compound, space group, case, experimental value, method, result
Cd5HgSe3Te3, Cm, -0.5% axial strain in the [100] direction, -, WC, calculated band gap 0.00 eV
Sr3MgPtO6, R-3c, -0.8% uniaxial strain along [1-100], "unstrained Sr3MgPtO6 (R-3c): volume 13.56 Å³/atom (293 K, diffraction)", DFT (PBE), volume 13.9 Å³ per atom